PET-MAD-S 1.6 (machine-learned potential) gives trigonal Ta$_2$TiCo$_9$ (space group #164) (+3% biaxial strain in the (0001) plane) a ΔE vs. the undeformed cell of 30.66 meV atom⁻¹ and a mean in-plane stress σ$_∥$ (positive = tensile) of 13.45 GPa.
PET-OMat-S (machine-learned potential) gives tetragonal WCo$_2$GeSi$_2$ (space group #99) a formation energy from the elements of -0.08 eV atom⁻¹.
r2SCAN meta-GGA predicts that tetragonal AgHg$_2$BSe$_4$ (space group #82) (+0.8% biaxial strain in the (001) plane) has a cell length a of 5.855 Å, a cell parameter along the c axis of 11.32 Å, a ρ$_{calc}$ of 7.151 g/cc, a mean nearest-neighbor separation of 2.306 Å, a minimum first-shell distance around Hg of 2.675 Å and a distance from mercury to the furthest atom in its first coordination sphere of 2.748 Å.
HSE06 hybrid DFT gives InAl2NP2 (space group I-4m2) a theoretical E$_g$ (direct) of 1.056 eV.
HSE06 hybrid DFT gives hexagonal NbNiCuAl (space group #187) a formation energy from the elements of -0.27 eV atom⁻¹.
r2SCAN+D3(BJ) predicts that monoclinic HfPt$_2$Se$_5$Te (space group #8) (remark: without LO-TO splitting) has an ω$_{max}$(Γ) of 241 cm^-1.
GGA-PBEsol predicts that CaMgIn (space group P4/nmm) (at 2 GPa) has a cell volume per atom of 25.9 Å3/atom.
GGA-PBEsol gives tetragonal Si$_3$GeSn$_2$ (space group #119) (+3% biaxial strain in the (001) plane) a ΔE vs. the undeformed cell of 14.20 meV atom⁻¹ and a mean in-plane stress σ$_∥$ (positive = tensile) of 2.991 GPa.
r2SCANh gives triclinic WHfMoO₆ (space group P1, #1) (remark: not the ground state) a max. atomic spin moment m$_s$ of 0.951 μB.
GGA-PBEsol predicts that hexagonal NbNiGe (space group #186) (on the lattice of ZrNiGe) has a phonon-limited in-plane resistivity ρ$_{ab}$ at 300 K of 319.4 uOhm cm, a 300 K lattice-scattering resistivity along c of 52.92 uOhm cm, an electron-phonon coupling constant λ of 0.454 and an electronic MFP λ$_e$ (T = 300 K) of 2.135 nm.
r2SCAN meta-GGA predicts that rhombohedral ordered In$_{0.4}$Ga$_{0.6}$As$_{0.4}$Sb$_{0.6}$ (space group #160) has a cell length a of 4.331 Å, a cell parameter along the c axis of 53.21 Å, a ρ$_{calc}$ of 5.498 g/cc and a mean nearest-neighbor separation of 2.602 Å.
HSE06+BSE predicts that zircon-type LuVO4 (space group I41/amd) (+1.6% biaxial strain in the (001) plane) (remark: doubtful) has an electron–hole binding energy of the lowest direct excitonic state of 1.146 eV, a lowest optically allowed excitonic transition energy of 4.112 eV and a n$_{BSE}$(589 nm) of 2.156.
r2SCAN+D3(BJ)-ATM gives HgZn3SeTe3 (space group R3m) a harmonic average of the effective mass of holes over crystal directions of 0.152 mₑ.
rev-vdW-DF2 gives LuCoIrGe₂ (space group I-4m2, #119) (+1.5% biaxial strain in the (001) plane, other dimensions held) an electronic density of states near the Fermi level (within about 0.2 eV) of 0.505 states/eV per atom, a ΔE vs. the undeformed cell of 7.521 meV atom⁻¹ and a mean in-plane stress σ$_∥$ (positive = tensile) of 4.531 GPa.
Experiment gives Sr2NI (R-3m) at ambient pressure a volume of 26.69 Å³/atom (150 K, diffraction). rev-vdW-DF2 gives hexagonal Sr$_2$NI (space group #194) (at 0.5 GPa) a cell volume per atom of 26.9 Å3/atom.
GGA-PBEsol gives trigonal GaAl$_2$Sb$_3$ (space group #156) (remark: without LO-TO splitting) an ω$_{max}$(Γ) of 322 cm^-1.
GGA-PBEsol predicts that orthorhombic ScGaAlN$_3$ (space group #44) (at 5 GPa) (remark: without LO-TO splitting) has an ω$_{max}$(Γ) of 650 cm^-1.
In experiments on unstrained TiO2 (anatase, I41/amd), the static permittivity is 31. r2SCAN meta-GGA predicts that anatase TiO2 (space group I41/amd) (+3% shear strain between [001] and [100]) (remark: doubtful: the differences between the cells may be largely numerical noise or rounding) has a static ε$_r$ of 46.6.
GGA-PBEsol predicts that In4GaP3Sb2 (space group R3m) (+1.6% biaxial strain in the (11-20) plane, other dimensions held) has a ΔE vs. the undeformed cell of 5.611 meV atom⁻¹ and a mean in-plane stress σ$_∥$ (positive = tensile) of 1.952 GPa.
SevenNet-0 (machine-learned potential) gives monoclinic Ga$_2$Te$_3$ (space group #11) a cell volume per atom of 33.1 Å3/atom.
HSE06 hybrid DFT gives rhombohedral ordered Zn$_{0.5}$Mg$_{0.5}$Se$_{0.25}$Te$_{0.75}$ (space group #160) (-1% uniaxial strain along [11-20]) (remark: without LO-TO splitting) an ω$_{max}$(Γ) of 292 cm^-1.
r2SCAN+D3(BJ) gives orthorhombic ordered Mg$_{0.4}$Cd$_{0.2}$Zn$_{0.4}$O (space group #44) a cell volume per atom of 12.5 Å3/atom.
PET-OMat-S (machine-learned potential) predicts that monoclinic ordered Ba$_{0.5}$Sr$_{0.5}$SnSe$_2$ (space group #10) has a B$_0$ of 44 GPa.
GGA-PBEsol gives LuFCl2 (space group C2/c) (remark: doubtful) a harmonic average of the effective mass of holes over crystal directions of 1.419 mₑ.